DFT results

When GdRbTe4 in P4/nbm is calculated with HSE06, the calculated widest DOS gap near the Fermi level EF is 0.745 eV, the calculated electronic gap between occupied and empty levels is 0.745 eV and the largest local magnetic moment (spin contribution) is 7.104 μ_B.
We ran r²SCAN+D3(BJ) on Al_Cd in SnCd2Se4 in I-42m (1 out of 10) and found that its calculated widest DOS gap near the Fermi level EF is 1.277 eV and its calculated electronic gap between occupied and empty levels is 0.000 eV.
When Zr_Te in paratellurite (tellurium dioxide) (1 out of 8) is calculated with HSE06, the calculated widest DOS gap near the Fermi level EF is 3.918 eV and the calculated electronic gap between occupied and empty levels is 3.918 eV. In experiments on TeO2 (P41212), the optical gap is 3.69 eV (from a Tauc plot for an indirect gap, at room temperature, by diffuse reflectance, on a powder).
We ran RS-DDH on Ba substituting for Sr in SrBi2O6 in P-31m (1 in 6) and found that its calculated widest DOS gap near the Fermi level EF is 3.467 eV and its calculated electronic gap between occupied and empty levels is 3.467 eV. In the lab, undoped SrBi2O6 (P-31m) shows an optical gap of 2.0 eV (diffuse reflectance).
When MgZnSnO4 in Cm is calculated with GW (G₀W₀@r²SCAN), the calculated widest DOS gap near the Fermi level EF is 2.316 eV and the calculated electronic gap between occupied and empty levels is 2.316 eV.
We ran HSE06 on Se_Te in K2TeBr4I2 in I4/m (1 out of 4) and found that its calculated widest DOS gap near the Fermi level EF is 2.197 eV and its calculated electronic gap between occupied and empty levels is 2.197 eV.
When As2SSe2 in C2/m is calculated with LDA, the calculated widest DOS gap near the Fermi level EF is 0.504 eV and the calculated electronic gap between occupied and empty levels is 0.504 eV. Measurements on As2SSe2 (amorphous) find an optical gap of 1.62 eV (298 K, glass; edge at 15% transmission, 0.178 cm thick (absorption about 8 cm-1), optical transmission).
When H_O (5-fold site) in gamma-Ta2Ba4O9 in P63/m (1 out of 18) is calculated with ωB97X (remark: doubtful), the calculated widest DOS gap near the Fermi level EF is 5.593 eV.